Simulation summary

WC gives ThSiSe in I4/mmm (shear strain of +3% between the [110] and [001] directions) a density of states within about 0.2 eV of the Fermi level of 0.169 states/eV per atom.
GGA-PBEsol predicts that BiZnCsBr6 in P312 (at the lattice parameters of CsCdBiBr6) has a lowest optical phonon at the zone centre (negative if imaginary) of 25.79 cm⁻¹, a mean electronic relative permittivity of 3.523, a long-wavelength refractive index (mean over directions) of 1.877 and a birefringence (extraordinary less ordinary index) of -0.277.
HSE gives Ni3Nb in Pmmn (remark: without LO-TO splitting) a top optical phonon of 269 cm-1.
HSE predicts that PbTiZrN2 in Cmcm (at the lattice parameters of ZrTiPbO2) has a lowest optical phonon at the zone centre (negative if imaginary) of 41.21 cm⁻¹.
GGA-PBEsol gives ScPSe in I4/mmm a volume of 17.5 Å³/atom.
GGA-PBEsol gives MoY2O2 in I4/mmm (remark: not the ground state; without LO-TO splitting) a top optical phonon of 524 cm-1.
r²SCAN predicts that rubidium hexafluoridobromate(V) in R-3m has an energy of formation of -1.61 eV/atom.
r²SCAN predicts that Bi2SrLi4 in R-3m has an energy of formation of -0.81 eV/atom.
PET-OMat-S (machine-learned potential) predicts that SnHgAg2Te4 in I-42m has an elastic constant C44 of 18.41 GPa, a Poisson's ratio (Hill average) of 0.346, a longitudinal speed of sound in a polycrystal of 2.896 km/s, a transverse speed of sound in a polycrystal of 1.405 km/s and an elastic Debye temperature of 143.7 K.
LDA gives Nb2SrBa3O9 in P-3m1 (uniaxial [11-20] strain of +1%) a theoretical smallest direct gap of 2.950 eV.
PET-OMAD-S (machine-learned potential) gives Ba2GaAl in R3m a volume of 38.1 Å³/atom.
PET-OMat-S (machine-learned potential) gives AlAg7 in Fm-3m a bulk modulus of 91 GPa.
HISS+SOC gives lanthanum sulfochloride in Pnma a volume of 23.7 Å³/atom. Experimentally, LaSCl (Pbcm) has a volume of 28.01 Å³/atom (diffraction).
GGA-PBEsol gives AgZn in P4/nmm (remark: doubtful) a mean Fermi velocity of 11.34 10⁵ m/s.
SevenNet-0 (machine-learned potential) gives Ni2V in Cmcm a bulk modulus of 223 GPa.
GFN1-xTB (tight binding) predicts that B5N4P in I-4 (uniaxial [001] strain of +1.6%) has an energy relative to the unstrained cell of 2.797 meV/atom and a uniaxial stress, positive in tension of 8.019 GPa.